According to Boltzmann equation in PET-MAD, on a structure that the potential relaxed and DFT didn't, triclinic AgIn3Se5 in P1, triclinic (temperature: 300) has an average lattice thermal conductivity at room temperature from the Boltzmann transport equation with a machine-learned potential of 1.42 W/m·K, a κL along the highest-κL direction (BTE, MLIP, 300 K) of 1.74 W/m·K, a smallest principal value of the MLIP-based BTE lattice thermal conductivity tensor at room temperature of 1.24 W/m·K, a ratio of maximum to minimum directional lattice thermal conductivity at room temperature from the Boltzmann transport equation with a machine learning interatomic potential of 1.40, an average lattice thermal conductivity without isotope scattering at room temperature from the Boltzmann transport equation with a machine-learned interatomic potential of 1.43 W/m·K and a mean relative phonon linewidth at room temperature (BTE, machine-learning potential) of 2.97 %.
At the Boltzmann equation in PET-MAD, on a structure that the potential relaxed and DFT didn't level, rhombohedral Li3BiS3 in R-3, rhombohedral (temperature: 300) shows an average lattice thermal conductivity at room temperature from the Boltzmann transport equation with a machine-learned potential of 1.73 W/m·K, a κL along the highest-κL direction (BTE, MLIP, 300 K) of 1.73 W/m·K, a smallest principal value of the MLIP-based BTE lattice thermal conductivity tensor at room temperature of 1.72 W/m·K, a ratio of maximum to minimum directional lattice thermal conductivity at room temperature from the Boltzmann transport equation with a machine learning interatomic potential of 1.01, an average lattice thermal conductivity without isotope scattering at room temperature from the Boltzmann transport equation with a machine-learned interatomic potential of 1.74 W/m·K and a mean relative phonon linewidth at room temperature (BTE, machine-learning potential) of 3.70 %.
At the Boltzmann equation in PET-MAD, on a structure that the potential relaxed and DFT didn't level, rhombohedral HgGa4Sb4Te in R3m, rhombohedral (temperature: 300) shows an average lattice thermal conductivity at room temperature from the Boltzmann transport equation with a machine-learned potential of 4.49 W/m·K, a κL along the highest-κL direction (BTE, MLIP, 300 K) of 5.58 W/m·K, a smallest principal value of the MLIP-based BTE lattice thermal conductivity tensor at room temperature of 2.32 W/m·K, a ratio of maximum to minimum directional lattice thermal conductivity at room temperature from the Boltzmann transport equation with a machine learning interatomic potential of 2.40, an average lattice thermal conductivity without isotope scattering at room temperature from the Boltzmann transport equation with a machine-learned interatomic potential of 4.55 W/m·K and a mean relative phonon linewidth at room temperature (BTE, machine-learning potential) of 1.60 %.
At the Boltzmann equation in PET-OMat, on a structure that the potential relaxed and DFT didn't level, monoclinic Ni2Mn3O8 in C2/m, monoclinic (temperature: 300) (remark: without scattering by spins) shows an average lattice thermal conductivity at room temperature from the Boltzmann transport equation with a machine-learned potential of 21.47 W/m·K, a κL along the highest-κL direction (BTE, MLIP, 300 K) of 25.99 W/m·K, a smallest principal value of the MLIP-based BTE lattice thermal conductivity tensor at room temperature of 13.44 W/m·K, a ratio of maximum to minimum directional lattice thermal conductivity at room temperature from the Boltzmann transport equation with a machine learning interatomic potential of 1.93, an average lattice thermal conductivity without isotope scattering at room temperature from the Boltzmann transport equation with a machine-learned interatomic potential of 21.74 W/m·K and a phonon thermal conductivity along a at room temperature from the BTE with MLIP force constants of 13.50 W/m·K.
According to Boltzmann equation in PET-OMat, on a structure that the potential relaxed and DFT didn't, rhombohedral lanthanum tungsten nitride in R3c, rhombohedral (temperature: 300) has an average lattice thermal conductivity at room temperature from the Boltzmann transport equation with a machine-learned potential of 4.79 W/m·K, a κL along the highest-κL direction (BTE, MLIP, 300 K) of 4.86 W/m·K, a smallest principal value of the MLIP-based BTE lattice thermal conductivity tensor at room temperature of 4.76 W/m·K, a ratio of maximum to minimum directional lattice thermal conductivity at room temperature from the Boltzmann transport equation with a machine learning interatomic potential of 1.02, an average lattice thermal conductivity without isotope scattering at room temperature from the Boltzmann transport equation with a machine-learned interatomic potential of 4.80 W/m·K and a mean relative phonon linewidth at room temperature (BTE, machine-learning potential) of 2.50 %.
According to Boltzmann equation in PET-MAD, on a structure that the potential relaxed and DFT didn't, Cu2MgSnS4 in I-42m (temperature: 300, grain: 20) has an average lattice thermal conductivity at room temperature from the Boltzmann transport equation with a machine-learned potential of 4.59 W/m·K, a κL along the highest-κL direction (BTE, MLIP, 300 K) of 4.72 W/m·K, a smallest principal value of the MLIP-based BTE lattice thermal conductivity tensor at room temperature of 4.52 W/m·K, a ratio of maximum to minimum directional lattice thermal conductivity at room temperature from the Boltzmann transport equation with a machine learning interatomic potential of 1.04, an average lattice thermal conductivity without isotope scattering at room temperature from the Boltzmann transport equation with a machine-learned interatomic potential of 4.62 W/m·K and a mean relative phonon linewidth at room temperature (BTE, machine-learning potential) of 3.75 %.
According to Boltzmann equation in PET-MAD, on a structure that the potential relaxed and DFT didn't, AgAlTe2 in I-42d (temperature: 300) has an average lattice thermal conductivity at room temperature from the Boltzmann transport equation with a machine-learned potential of 2.37 W/m·K, a κL along the highest-κL direction (BTE, MLIP, 300 K) of 2.43 W/m·K, a smallest principal value of the MLIP-based BTE lattice thermal conductivity tensor at room temperature of 2.25 W/m·K, a ratio of maximum to minimum directional lattice thermal conductivity at room temperature from the Boltzmann transport equation with a machine learning interatomic potential of 1.08, an average lattice thermal conductivity without isotope scattering at room temperature from the Boltzmann transport equation with a machine-learned interatomic potential of 2.38 W/m·K and a mean relative phonon linewidth at room temperature (BTE, machine-learning potential) of 1.82 %.
According to Boltzmann equation in PET-OMat, on a structure that the potential relaxed and DFT didn't, CuCrTeO6 in P21 (temperature: 300) (remark: without scattering by electrons or spins; metallic, and in good metals electrons carry most of the heat; the lattice part leaves out scattering by electrons, so may be too high) has an average lattice thermal conductivity at room temperature from the Boltzmann transport equation with a machine-learned potential of 6.36 W/m·K, a κL along the highest-κL direction (BTE, MLIP, 300 K) of 6.43 W/m·K, a smallest principal value of the MLIP-based BTE lattice thermal conductivity tensor at room temperature of 6.26 W/m·K, a ratio of maximum to minimum directional lattice thermal conductivity at room temperature from the Boltzmann transport equation with a machine learning interatomic potential of 1.03, an average lattice thermal conductivity without isotope scattering at room temperature from the Boltzmann transport equation with a machine-learned interatomic potential of 6.43 W/m·K and a phonon thermal conductivity along a at room temperature from the BTE with MLIP force constants of 6.26 W/m·K.
According to Boltzmann equation in PET-OMat, on a structure that the potential relaxed and DFT didn't, trigonal Sc4V2O9 in P-3c1, trigonal (temperature: 300, grain: 50) (remark: without scattering by spins) has an average lattice thermal conductivity at room temperature from the Boltzmann transport equation with a machine-learned potential of 7.87 W/m·K, a κL along the highest-κL direction (BTE, MLIP, 300 K) of 8.12 W/m·K, a smallest principal value of the MLIP-based BTE lattice thermal conductivity tensor at room temperature of 7.74 W/m·K, a ratio of maximum to minimum directional lattice thermal conductivity at room temperature from the Boltzmann transport equation with a machine learning interatomic potential of 1.05, an average lattice thermal conductivity without isotope scattering at room temperature from the Boltzmann transport equation with a machine-learned interatomic potential of 8.04 W/m·K and a phonon thermal conductivity along a at room temperature from the BTE with MLIP force constants of 7.74 W/m·K.
At the Boltzmann equation in PET-MAD, on a structure that the potential relaxed and DFT didn't level, monoclinic CdInPS in Cm, monoclinic (temperature: 300) shows an average lattice thermal conductivity at room temperature from the Boltzmann transport equation with a machine-learned potential of 9.38 W/m·K, a κL along the highest-κL direction (BTE, MLIP, 300 K) of 10.58 W/m·K, a smallest principal value of the MLIP-based BTE lattice thermal conductivity tensor at room temperature of 7.88 W/m·K, a ratio of maximum to minimum directional lattice thermal conductivity at room temperature from the Boltzmann transport equation with a machine learning interatomic potential of 1.34, an average lattice thermal conductivity without isotope scattering at room temperature from the Boltzmann transport equation with a machine-learned interatomic potential of 9.58 W/m·K and a mean relative phonon linewidth at room temperature (BTE, machine-learning potential) of 0.91 %.
According to Boltzmann equation in PET-MAD, on a structure that the potential relaxed and DFT didn't, zinc-blende GaP in F-43m (temperature: 300) has an average lattice thermal conductivity at room temperature from the Boltzmann transport equation with a machine-learned potential of 88.39 W/m·K, a κL along the highest-κL direction (BTE, MLIP, 300 K) of 88.39 W/m·K, a smallest principal value of the MLIP-based BTE lattice thermal conductivity tensor at room temperature of 88.39 W/m·K, a ratio of maximum to minimum directional lattice thermal conductivity at room temperature from the Boltzmann transport equation with a machine learning interatomic potential of 1.00, an average lattice thermal conductivity without isotope scattering at room temperature from the Boltzmann transport equation with a machine-learned interatomic potential of 96.06 W/m·K and a mean relative phonon linewidth at room temperature (BTE, machine-learning potential) of 0.58 %. When it is measured, the thermal conductivity is 0.77 W/(cm K) (cubic, 300 K).
At the Boltzmann equation in PET-MAD, on a structure that the potential relaxed and DFT didn't level, Mg2CdZnS4 in I-42m (temperature: 300) shows an average lattice thermal conductivity at room temperature from the Boltzmann transport equation with a machine-learned potential of 10.47 W/m·K, a κL along the highest-κL direction (BTE, MLIP, 300 K) of 11.56 W/m·K, a smallest principal value of the MLIP-based BTE lattice thermal conductivity tensor at room temperature of 8.29 W/m·K, a ratio of maximum to minimum directional lattice thermal conductivity at room temperature from the Boltzmann transport equation with a machine learning interatomic potential of 1.39, an average lattice thermal conductivity without isotope scattering at room temperature from the Boltzmann transport equation with a machine-learned interatomic potential of 10.83 W/m·K and a mean relative phonon linewidth at room temperature (BTE, machine-learning potential) of 1.10 %.
At the Boltzmann equation in PET-MAD, on a structure that the potential relaxed and DFT didn't level, Sr2GaGeN in P21/m (temperature: 300) shows an average lattice thermal conductivity at room temperature from the Boltzmann transport equation with a machine-learned potential of 3.59 W/m·K, a κL along the highest-κL direction (BTE, MLIP, 300 K) of 5.26 W/m·K, a smallest principal value of the MLIP-based BTE lattice thermal conductivity tensor at room temperature of 2.17 W/m·K, a ratio of maximum to minimum directional lattice thermal conductivity at room temperature from the Boltzmann transport equation with a machine learning interatomic potential of 2.42, an average lattice thermal conductivity without isotope scattering at room temperature from the Boltzmann transport equation with a machine-learned interatomic potential of 3.65 W/m·K and a mean relative phonon linewidth at room temperature (BTE, machine-learning potential) of 1.83 %.
According to Boltzmann equation in PET-MAD, on a structure that the potential relaxed and DFT didn't, Ga3AlN4 in Pm (temperature: 300) has an average lattice thermal conductivity at room temperature from the Boltzmann transport equation with a machine-learned potential of 126.95 W/m·K, a κL along the highest-κL direction (BTE, MLIP, 300 K) of 150.02 W/m·K, a smallest principal value of the MLIP-based BTE lattice thermal conductivity tensor at room temperature of 112.31 W/m·K, a ratio of maximum to minimum directional lattice thermal conductivity at room temperature from the Boltzmann transport equation with a machine learning interatomic potential of 1.34, an average lattice thermal conductivity without isotope scattering at room temperature from the Boltzmann transport equation with a machine-learned interatomic potential of 137.12 W/m·K and a mean relative phonon linewidth at room temperature (BTE, machine-learning potential) of 0.30 %.
At the Boltzmann equation in PET-MAD, on a structure that the potential relaxed and DFT didn't level, orthorhombic Zr3PdC in Cmcm, orthorhombic (temperature: 300) (remark: without scattering by electrons; metallic, and in good metals electrons carry most of the heat; the lattice part leaves out scattering by electrons, so may be too high) shows an average lattice thermal conductivity at room temperature from the Boltzmann transport equation with a machine-learned potential of 5.92 W/m·K, a κL along the highest-κL direction (BTE, MLIP, 300 K) of 7.86 W/m·K, a smallest principal value of the MLIP-based BTE lattice thermal conductivity tensor at room temperature of 3.16 W/m·K, a ratio of maximum to minimum directional lattice thermal conductivity at room temperature from the Boltzmann transport equation with a machine learning interatomic potential of 2.49, an average lattice thermal conductivity without isotope scattering at room temperature from the Boltzmann transport equation with a machine-learned interatomic potential of 6.42 W/m·K and a phonon thermal conductivity along a at room temperature from the BTE with MLIP force constants of 7.86 W/m·K.
According to Boltzmann equation in PET-MAD, on a structure that the potential relaxed and DFT didn't, monoclinic aluminum(III) oxide in C2/m, monoclinic (temperature: 300) has an average lattice thermal conductivity at room temperature from the Boltzmann transport equation with a machine-learned potential of 36.17 W/m·K, a κL along the highest-κL direction (BTE, MLIP, 300 K) of 45.47 W/m·K, a smallest principal value of the MLIP-based BTE lattice thermal conductivity tensor at room temperature of 25.67 W/m·K, a ratio of maximum to minimum directional lattice thermal conductivity at room temperature from the Boltzmann transport equation with a machine learning interatomic potential of 1.77, an average lattice thermal conductivity without isotope scattering at room temperature from the Boltzmann transport equation with a machine-learned interatomic potential of 36.23 W/m·K and a mean relative phonon linewidth at room temperature (BTE, machine-learning potential) of 0.70 %. When Al2O3 (sapphire (α), R-3c) is measured, the thermal conductivity is 30 W/(m K) (300 K).
At the Boltzmann equation in PET-MAD, on a structure that the potential relaxed and DFT didn't level, Zn3GaAlO6 in R3m (temperature: 300) shows an average lattice thermal conductivity at room temperature from the Boltzmann transport equation with a machine-learned potential of 13.71 W/m·K, a κL along the highest-κL direction (BTE, MLIP, 300 K) of 15.67 W/m·K, a smallest principal value of the MLIP-based BTE lattice thermal conductivity tensor at room temperature of 9.80 W/m·K, a ratio of maximum to minimum directional lattice thermal conductivity at room temperature from the Boltzmann transport equation with a machine learning interatomic potential of 1.60, an average lattice thermal conductivity without isotope scattering at room temperature from the Boltzmann transport equation with a machine-learned interatomic potential of 14.19 W/m·K and a mean relative phonon linewidth at room temperature (BTE, machine-learning potential) of 1.93 %.
At the Boltzmann equation in PET-OMAD, on a structure that the potential relaxed and DFT didn't level, orthorhombic Mg2TaN3 in Cmc21, orthorhombic (temperature: 300) shows an average lattice thermal conductivity at room temperature from the Boltzmann transport equation with a machine-learned potential of 28.66 W/m·K, a κL along the highest-κL direction (BTE, MLIP, 300 K) of 32.28 W/m·K, a smallest principal value of the MLIP-based BTE lattice thermal conductivity tensor at room temperature of 26.63 W/m·K, a ratio of maximum to minimum directional lattice thermal conductivity at room temperature from the Boltzmann transport equation with a machine learning interatomic potential of 1.21, an average lattice thermal conductivity without isotope scattering at room temperature from the Boltzmann transport equation with a machine-learned interatomic potential of 29.22 W/m·K and a mean relative phonon linewidth at room temperature (BTE, machine-learning potential) of 0.69 %.
According to Boltzmann equation in PET-MAD, on a structure that the potential relaxed and DFT didn't, K2NaAlF6 in Fm-3m (temperature: 300) has an average lattice thermal conductivity at room temperature from the Boltzmann transport equation with a machine-learned potential of 1.75 W/m·K, a κL along the highest-κL direction (BTE, MLIP, 300 K) of 1.75 W/m·K, a smallest principal value of the MLIP-based BTE lattice thermal conductivity tensor at room temperature of 1.75 W/m·K, a ratio of maximum to minimum directional lattice thermal conductivity at room temperature from the Boltzmann transport equation with a machine learning interatomic potential of 1.00, an average lattice thermal conductivity without isotope scattering at room temperature from the Boltzmann transport equation with a machine-learned interatomic potential of 1.75 W/m·K and a mean relative phonon linewidth at room temperature (BTE, machine-learning potential) of 7.53 %.
At the Boltzmann equation in PET-OMat, on a structure that the potential relaxed and DFT didn't level, cubic V2SiO4 in Fd-3m, cubic (temperature: 300) (remark: without scattering by spins) shows an average lattice thermal conductivity at room temperature from the Boltzmann transport equation with a machine-learned potential of 26.32 W/m·K, a κL along the highest-κL direction (BTE, MLIP, 300 K) of 26.32 W/m·K, a smallest principal value of the MLIP-based BTE lattice thermal conductivity tensor at room temperature of 26.32 W/m·K, a ratio of maximum to minimum directional lattice thermal conductivity at room temperature from the Boltzmann transport equation with a machine learning interatomic potential of 1.00, an average lattice thermal conductivity without isotope scattering at room temperature from the Boltzmann transport equation with a machine-learned interatomic potential of 26.77 W/m·K and a phonon thermal conductivity along a at room temperature from the BTE with MLIP force constants of 26.32 W/m·K.
At the Boltzmann equation in PET-MAD, on a structure that the potential relaxed and DFT didn't level, tetragonal Cu2ZnGeTe4 in I-4, tetragonal (temperature: 300) shows an average lattice thermal conductivity at room temperature from the Boltzmann transport equation with a machine-learned potential of 9.99 W/m·K, a κL along the highest-κL direction (BTE, MLIP, 300 K) of 10.13 W/m·K, a smallest principal value of the MLIP-based BTE lattice thermal conductivity tensor at room temperature of 9.72 W/m·K, a ratio of maximum to minimum directional lattice thermal conductivity at room temperature from the Boltzmann transport equation with a machine learning interatomic potential of 1.04, an average lattice thermal conductivity without isotope scattering at room temperature from the Boltzmann transport equation with a machine-learned interatomic potential of 10.24 W/m·K and a mean relative phonon linewidth at room temperature (BTE, machine-learning potential) of 1.13 %. In the lab, it shows a thermal conductivity of 3.8 W/(m K) (295 K, less the electrons' part, lattice part).
At the Boltzmann equation in PET-MAD, on a structure that the potential relaxed and DFT didn't level, tetragonal Ag2ZnSiTe4 in I-42m, tetragonal (temperature: 300) shows an average lattice thermal conductivity at room temperature from the Boltzmann transport equation with a machine-learned potential of 1.96 W/m·K, a κL along the highest-κL direction (BTE, MLIP, 300 K) of 2.11 W/m·K, a smallest principal value of the MLIP-based BTE lattice thermal conductivity tensor at room temperature of 1.65 W/m·K, a ratio of maximum to minimum directional lattice thermal conductivity at room temperature from the Boltzmann transport equation with a machine learning interatomic potential of 1.28, an average lattice thermal conductivity without isotope scattering at room temperature from the Boltzmann transport equation with a machine-learned interatomic potential of 1.98 W/m·K and a mean relative phonon linewidth at room temperature (BTE, machine-learning potential) of 2.43 %.
According to Boltzmann equation in PET-MAD, on a structure that the potential relaxed and DFT didn't, hexagonal cadmium(II) selenide in P63mc, hexagonal (temperature: 300) has an average lattice thermal conductivity at room temperature from the Boltzmann transport equation with a machine-learned potential of 6.95 W/m·K, a κL along the highest-κL direction (BTE, MLIP, 300 K) of 7.62 W/m·K, a smallest principal value of the MLIP-based BTE lattice thermal conductivity tensor at room temperature of 6.62 W/m·K, a ratio of maximum to minimum directional lattice thermal conductivity at room temperature from the Boltzmann transport equation with a machine learning interatomic potential of 1.15, an average lattice thermal conductivity without isotope scattering at room temperature from the Boltzmann transport equation with a machine-learned interatomic potential of 7.09 W/m·K and a mean relative phonon linewidth at room temperature (BTE, machine-learning potential) of 3.30 %. As measured, CdSe (hexagonal, P63mc) has a thermal conductivity of 0.09 W/(cm K).
At the Boltzmann equation in PET-OMat, on a structure that the potential relaxed and DFT didn't level, triclinic Cu5V2O10 in P-1, triclinic (temperature: 300) shows an average lattice thermal conductivity at room temperature from the Boltzmann transport equation with a machine-learned potential of 2.04 W/m·K, a κL along the highest-κL direction (BTE, MLIP, 300 K) of 3.08 W/m·K, a smallest principal value of the MLIP-based BTE lattice thermal conductivity tensor at room temperature of 1.16 W/m·K, a ratio of maximum to minimum directional lattice thermal conductivity at room temperature from the Boltzmann transport equation with a machine learning interatomic potential of 2.66, an average lattice thermal conductivity without isotope scattering at room temperature from the Boltzmann transport equation with a machine-learned interatomic potential of 2.04 W/m·K and a mean relative phonon linewidth at room temperature (BTE, machine-learning potential) of 4.58 %.
At the Boltzmann equation in PET-OMat, on a structure that the potential relaxed and DFT didn't level, rhombohedral Ba2NdSbO6 in R-3, rhombohedral (temperature: 300) shows an average lattice thermal conductivity at room temperature from the Boltzmann transport equation with a machine-learned potential of 1.56 W/m·K, a κL along the highest-κL direction (BTE, MLIP, 300 K) of 1.65 W/m·K, a smallest principal value of the MLIP-based BTE lattice thermal conductivity tensor at room temperature of 1.52 W/m·K, a ratio of maximum to minimum directional lattice thermal conductivity at room temperature from the Boltzmann transport equation with a machine learning interatomic potential of 1.08, an average lattice thermal conductivity without isotope scattering at room temperature from the Boltzmann transport equation with a machine-learned interatomic potential of 1.57 W/m·K and a mean relative phonon linewidth at room temperature (BTE, machine-learning potential) of 4.15 %.
At the Boltzmann equation in PET-OMat, on a structure that the potential relaxed and DFT didn't level, MgCoF6 in R-3 (temperature: 300) (remark: without scattering by spins) shows an average lattice thermal conductivity at room temperature from the Boltzmann transport equation with a machine-learned potential of 5.15 W/m·K, a κL along the highest-κL direction (BTE, MLIP, 300 K) of 6.18 W/m·K, a smallest principal value of the MLIP-based BTE lattice thermal conductivity tensor at room temperature of 4.64 W/m·K, a ratio of maximum to minimum directional lattice thermal conductivity at room temperature from the Boltzmann transport equation with a machine learning interatomic potential of 1.33, an average lattice thermal conductivity without isotope scattering at room temperature from the Boltzmann transport equation with a machine-learned interatomic potential of 5.16 W/m·K and a phonon thermal conductivity along a at room temperature from the BTE with MLIP force constants of 4.64 W/m·K.
According to Boltzmann equation in PET-MAD, on a structure that the potential relaxed and DFT didn't, ThHf2N4 in Cmcm (temperature: 300) has an average lattice thermal conductivity at room temperature from the Boltzmann transport equation with a machine-learned potential of 7.49 W/m·K, a κL along the highest-κL direction (BTE, MLIP, 300 K) of 9.71 W/m·K, a smallest principal value of the MLIP-based BTE lattice thermal conductivity tensor at room temperature of 5.91 W/m·K, a ratio of maximum to minimum directional lattice thermal conductivity at room temperature from the Boltzmann transport equation with a machine learning interatomic potential of 1.64, an average lattice thermal conductivity without isotope scattering at room temperature from the Boltzmann transport equation with a machine-learned interatomic potential of 7.51 W/m·K and a mean relative phonon linewidth at room temperature (BTE, machine-learning potential) of 2.31 %.
At the Boltzmann equation in PET-MAD, on a structure that the potential relaxed and DFT didn't level, monoclinic Hg2ZnTe3 in Cc, monoclinic (temperature: 300) shows an average lattice thermal conductivity at room temperature from the Boltzmann transport equation with a machine-learned potential of 1.07 W/m·K, a κL along the highest-κL direction (BTE, MLIP, 300 K) of 1.25 W/m·K, a smallest principal value of the MLIP-based BTE lattice thermal conductivity tensor at room temperature of 0.81 W/m·K, a ratio of maximum to minimum directional lattice thermal conductivity at room temperature from the Boltzmann transport equation with a machine learning interatomic potential of 1.54, an average lattice thermal conductivity without isotope scattering at room temperature from the Boltzmann transport equation with a machine-learned interatomic potential of 1.07 W/m·K and a mean relative phonon linewidth at room temperature (BTE, machine-learning potential) of 4.49 %.
At the Boltzmann equation in PET-MAD, on a structure that the potential relaxed and DFT didn't level, cubic magnesium telluride in F-43m, cubic (temperature: 300) shows an average lattice thermal conductivity at room temperature from the Boltzmann transport equation with a machine-learned potential of 17.15 W/m·K, a κL along the highest-κL direction (BTE, MLIP, 300 K) of 17.15 W/m·K, a smallest principal value of the MLIP-based BTE lattice thermal conductivity tensor at room temperature of 17.15 W/m·K, a ratio of maximum to minimum directional lattice thermal conductivity at room temperature from the Boltzmann transport equation with a machine learning interatomic potential of 1.00, an average lattice thermal conductivity without isotope scattering at room temperature from the Boltzmann transport equation with a machine-learned interatomic potential of 17.98 W/m·K and a mean relative phonon linewidth at room temperature (BTE, machine-learning potential) of 0.87 %.
At the Boltzmann equation in PET-MAD, on a structure that the potential relaxed and DFT didn't level, BaCu2Te2 in Pnma (temperature: 300) shows an average lattice thermal conductivity at room temperature from the Boltzmann transport equation with a machine-learned potential of 0.65 W/m·K, a κL along the highest-κL direction (BTE, MLIP, 300 K) of 0.80 W/m·K, a smallest principal value of the MLIP-based BTE lattice thermal conductivity tensor at room temperature of 0.52 W/m·K, a ratio of maximum to minimum directional lattice thermal conductivity at room temperature from the Boltzmann transport equation with a machine learning interatomic potential of 1.52, an average lattice thermal conductivity without isotope scattering at room temperature from the Boltzmann transport equation with a machine-learned interatomic potential of 0.66 W/m·K and a mean relative phonon linewidth at room temperature (BTE, machine-learning potential) of 6.22 %. As measured, it has a thermal conductivity of 0.61 W/(m K) (polycrystal, 324 K, less the electrons' part).
At the Boltzmann equation in PET-OMat, on a structure that the potential relaxed and DFT didn't level, cubic In3CrO6 in Ia-3, cubic (temperature: 300) (remark: without scattering by spins) shows an average lattice thermal conductivity at room temperature from the Boltzmann transport equation with a machine-learned potential of 12.00 W/m·K, a κL along the highest-κL direction (BTE, MLIP, 300 K) of 12.00 W/m·K, a smallest principal value of the MLIP-based BTE lattice thermal conductivity tensor at room temperature of 12.00 W/m·K, a ratio of maximum to minimum directional lattice thermal conductivity at room temperature from the Boltzmann transport equation with a machine learning interatomic potential of 1.00, an average lattice thermal conductivity without isotope scattering at room temperature from the Boltzmann transport equation with a machine-learned interatomic potential of 12.01 W/m·K and a phonon thermal conductivity along a at room temperature from the BTE with MLIP force constants of 12.00 W/m·K.
At the Boltzmann equation in PET-MAD, on a structure that the potential relaxed and DFT didn't level, boron subarsenide (B6As) (temperature: 300) shows an average lattice thermal conductivity at room temperature from the Boltzmann transport equation with a machine-learned potential of 113.88 W/m·K, a κL along the highest-κL direction (BTE, MLIP, 300 K) of 118.98 W/m·K, a smallest principal value of the MLIP-based BTE lattice thermal conductivity tensor at room temperature of 103.68 W/m·K, a ratio of maximum to minimum directional lattice thermal conductivity at room temperature from the Boltzmann transport equation with a machine learning interatomic potential of 1.15, an average lattice thermal conductivity without isotope scattering at room temperature from the Boltzmann transport equation with a machine-learned interatomic potential of 121.91 W/m·K and a mean relative phonon linewidth at room temperature (BTE, machine-learning potential) of 0.20 %. In the lab, it shows a thermal conductivity of 1.2 W/(cm K) (single crystal, 298 K).